DFT results

TiNbMn4 (space group #164); DFT (r2SCAN) (remark: doubtful: the cells may be in different spin or electronic states, so their differences needn't come from the stated change); bulk modulus B0: 250 GPa
MgSc2In (space group #12); hybrid DFT (HSE06); bulk modulus B0: 63 GPa
InGa2Al2N5 (space group I4mm); DFT-PBEsol; bulk modulus B0: 213 GPa
Ba2SrMgSi2 (space group Pmc21); MACE-MPA-0 (machine-learned potential); bulk modulus B0: 36 GPa
PdNi6 (space group #166); MEAM (force field); bulk modulus B0: 188 GPa
Ni2AuIn (space group #183); DFT-PBEsol; bulk modulus B0: 129 GPa
Sc6As4TeS (space group #12); PET-MAD-S 1.6 (machine-learned potential); bulk modulus B0: 80 GPa
AuCuSnBi (space group #156); PET-MAD-S 1.6 (machine-learned potential); bulk modulus B0: 82 GPa
Ba4SrTa4O15 (space group #164); SevenNet-l3i5 (machine-learned potential); bulk modulus B0: 116 GPa
TiCoNiZn (space group F-43m); SevenNet-l3i5 (machine-learned potential); bulk modulus B0: 171 GPa
Ba2UCoO6 (space group #225); DFT-PBEsol; bulk modulus B0: 130 GPa
LaFAt2 (space group #160); rVV10; bulk modulus B0: 29 GPa
Ti2Rh2AsP (space group #115); DFT (LDA); bulk modulus B0: 191 GPa
NbNi2 (space group Cmcm); DFT-PBEsol; bulk modulus B0: 217 GPa
LaYScAlO6 (space group #146); DFT-PBEsol; bulk modulus B0: 154 GPa
BaAl2Sn2 (space group #139); DFT-PBEsol; bulk modulus B0: 44 GPa
Mo2Ga2C (space group P63/mmc); hybrid DFT (HSE06); bulk modulus B0: 176 GPa; vs expt.: bulk modulus = 139 GPa (synchrotron X-ray diffraction in a diamond anvil cell)
HgZn4SeS3Te (space group #6); Stillinger-Weber (force field); bulk modulus B0: 86 GPa
Rb2NiH4 (space group #139); PET-OMat-S (machine-learned potential); bulk modulus B0: 14 GPa
tetragonal KN3 (space group I4/mcm); DFT-PBEsol; bulk modulus B0: 23 GPa; vs expt.: bulk modulus = 18.6 GPa
Sc6CuAuAl4 (space group #139); hybrid DFT (HSE06); bulk modulus B0: 87 GPa
Mn4FeCo3Al4 (space group I4mm); MACE-MPA-0 (machine-learned potential); bulk modulus B0: 162 GPa
Ga3Al5PAs7 (space group #6); DFT-PBEsol; bulk modulus B0: 73 GPa
Zn3Cd2S4Se (space group #1); SevenNet-0+D3(BJ) (machine-learned potential); bulk modulus B0: 66 GPa
Ru3Ni2Al5 (space group #10); SevenNet-l3i5 (machine-learned potential); bulk modulus B0: 214 GPa
Fe2Pd2Ni3Pt3 (space group P1); PET-OMat-S (machine-learned potential); bulk modulus B0: 105 GPa
Zn3Tl2Se6 (space group #146); PET-OMat-S+D3(BJ) (machine-learned potential); bulk modulus B0: 40 GPa
PdNi2Sn (space group #123); hybrid DFT (HSE06); bulk modulus B0: 174 GPa
Hf2Ni2GaBi (space group #122); SevenNet-l3i5 (machine-learned potential); bulk modulus B0: 130 GPa
PdNi3 (space group R-3m); MEAM (force field); bulk modulus B0: 187 GPa
Na2CN2 (space group #12); DFT-PBEsol; bulk modulus B0: 44 GPa
TiPd4 (space group #87); EAM (force field); bulk modulus B0: 151 GPa